{"compound": "hexagonal Mo3MnLi2O8", "space_group": "#186", "method": "GGA-PBE", "formation energy [eV per atom]": -1.99}
{"compound": "tetragonal SnMgO2", "space_group": "#99", "system": "P = 6 GPa", "method": "PBEsol+D3", "V/N [Å3/atom]": 14.3}
{"compound": "PtSnZr2S8", "system": "free-standing 2D crystal", "method": "GGA-PBE", "ionisation energy [eV]": 6.57}
{"compound": "Be3TlNiF9", "space_group": "P-6c2", "method": "PBE+U", "magnetic moment [μB per atom]": 0.14}
{"compound": "orthorhombic NbHfSiGe", "space_group": "#47", "method": "PET-OMat-S (machine-learned potential)", "remark": "without LO-TO splitting", "maximum zone-center phonon frequency (no LO-TO splitting) [cm^-1]": 333}
{"compound": "cubic AlN", "space_group": "#225", "measured": "AlN (hexagonal): band gap = 6.2 eV (300 K, direct)", "method": "HSEsol", "calculated electronic band gap [eV]": 6.04}
{"compound": "orthorhombic B4N3P", "space_group": "#25", "method": "PBE+D3(BJ)", "V/N [Å3/atom]": 10.5}
{"compound": "chalcopyrite InAgS2", "space_group": "#122", "system": "-3% equibiaxial strain in (110), other strain components zero", "method": "GGA-PBEsol", "average electron effective mass [m_e]": 0.07}
{"compound": "Cu2ScAlO4", "space_group": "P-6m2", "system": "-1.5% biaxial strain in the (11-20) plane", "method": "GGA-PBEsol", "remark": "doubtful", "hole conductivity effective mass (directional harmonic mean) [m_e]": 1.396}
{"compound": "antifluorite Rb2Te", "space_group": "#225", "method": "LDA", "remark": "doubtful", "hole conductivity effective mass (directional harmonic mean) [m_e]": 2.061}
{"compound": "hexagonal MoNbN2", "space_group": "#194", "method": "MACE-MPA-0 (machine-learned potential)", "lowest zone-center optical phonon frequency (negative if imaginary) [cm^-1]": 108.9}
{"compound": "Al4N3Sb", "space_group": "P3m1", "method": "r²SCAN+D3(BJ)", "remark": "doubtful: the cell may not be fully relaxed", "V/N [Å3/atom]": 20.5}
{"compound": "tetragonal VMoB2", "space_group": "#109", "method": "MACE-MPA-0 (machine-learned potential)", "V/N [Å3/atom]": 9.7}
{"compound": "galena (PbS)", "space_group": "Fm-3m", "system": "+1.6% uniaxial strain along [001]", "measured": "unstrained PbS (rocksalt, Fm-3m): smallest direct gap = 0.41 eV (300 K, direct)", "method": "GW (G0W0@PBEsol)", "calculated minimum direct energy gap [eV]": 0.790}
{"compound": "monoclinic CoBiO2F2", "space_group": "#15", "method": "PBE+U", "V/N [Å3/atom]": 13.5}
{"compound": "cubic perovskite PbKBr3", "method": "LDA", "hole conductivity effective mass (directional harmonic mean) [m_e]": 0.116, "polycrystalline shear modulus in the Voigt-Reuss-Hill approximation [GPa]": 8.47, "Hill Young's modulus EH [GPa]": 22.74, "elastic modulus C11 [GPa]": 60.14, "elastic modulus C12 [GPa]": 6.05}
{"compound": "fcc Mo", "method": "LDA", "DOS near EF (about ±0.2 eV) [states/eV per atom]": 1.193, "average band velocity magnitude at EF [10⁵ m/s]": 5.843}
{"compound": "rhombohedral BiSb3Se3Te3", "space_group": "#160", "system": "-0.8% uniaxial strain parallel to [100]", "method": "PBE+D3(BJ)", "remark": "doubtful: the gap is so narrow that the bands may be inverted", "average electron effective mass [m_e]": 0.10}
{"compound": "SnZn2O3", "space_group": "P3m1", "method": "HSE", "calculated electronic band gap [eV]": 0.00}
{"compound": "Ga3AlP4", "space_group": "Pmm2", "system": "-1% uniaxial strain along [001]", "method": "PBE+D3(BJ)", "calculated electronic band gap [eV]": 1.56}
{"compound": "cubic GaAuLi2", "space_group": "#216", "system": "P = 5 GPa", "method": "r²SCAN", "lowest zone-center optical phonon frequency (negative if imaginary) [cm^-1]": 150.6}
{"compound": "HfCl4", "space_group": "C2/c", "method": "RPBE", "calculated minimum direct energy gap [eV]": 3.944}
{"compound": "monoclinic ordered W0.5Mo0.5O3", "space_group": "#7", "system": "sheared by +2.4% between the [001] and [010] axes", "method": "HSE06@PBE", "calculated electronic band gap [eV]": 3.35}
{"compound": "orthorhombic CaGe", "space_group": "#63", "method": "r²SCAN", "DOS near EF (about ±0.2 eV) [states/eV per atom]": 0.357, "average band velocity magnitude at EF [10⁵ m/s]": 4.237}
{"compound": "Pb4C3Ge", "space_group": "P-4m2", "system": "+1.5% biaxial strain in the (001) plane", "method": "GGA-PBEsol", "strain along the (001) plane normal [%]": -1.666}
{"compound": "trigonal HfSrS3", "space_group": "#156", "method": "PET-MAD-S 1.6 (machine-learned potential)", "elastic modulus C11 [GPa]": 71.74, "elastic modulus C12 [GPa]": 85.25, "elastic modulus C13 [GPa]": 56.65, "elastic modulus C33 [GPa]": 76.81, "elastic modulus C44 [GPa]": 41.18}
{"compound": "rhombohedral PbSnSi6", "space_group": "#160", "method": "PET-OMat-S (machine-learned potential)", "polycrystalline shear modulus in the Voigt-Reuss-Hill approximation [GPa]": 36.62, "Hill Young's modulus EH [GPa]": 92.46, "elastic modulus C11 [GPa]": 121.2, "elastic modulus C12 [GPa]": 40.86, "elastic modulus C13 [GPa]": 34.38, "elastic modulus C33 [GPa]": 122.2}
{"compound": "cubic Cu2Ni", "space_group": "#225", "method": "GGA-PBEsol", "longitudinal wave velocity of the polycrystalline aggregate [km s⁻¹]": 4.353, "isotropic aggregate VS [km s⁻¹]": 1.020, "Debye temperature ΘD from the average sound velocity [K]": 147.0}
{"compound": "tetragonal Co2SrP2", "space_group": "#139", "system": "+1.6% uniaxial strain parallel to [001]", "measured": "unstrained Co2SrP2 (I4/mmm): volume = 16.71 Å³/atom (diffraction)", "method": "CHGNet 0.3.0 (machine-learned potential)", "V/N [Å3/atom]": 16.6}
{"compound": "orthorhombic AlB2Sb3", "space_group": "#63", "method": "LDA", "remark": "doubtful: it includes the strain energy of another functional's geometry", "formation energy [eV per atom]": 0.81}
{"compound": "cubic AlCoNi", "space_group": "#216", "system": "(001)-plane biaxial strain: -1.5%", "method": "vdW-DF-C09", "calculated electronic band gap [eV]": 0.00}
{"compound": "tetragonal PbSi9", "space_group": "#119", "method": "GFN1-xTB (tight binding)", "DOS near EF (about ±0.2 eV) [states/eV per atom]": 0.181, "polycrystalline shear modulus in the Voigt-Reuss-Hill approximation [GPa]": 31.64, "Hill Young's modulus EH [GPa]": 82.87, "elastic modulus C11 [GPa]": 113.9, "elastic modulus C12 [GPa]": 41.21, "elastic modulus C13 [GPa]": 58.52}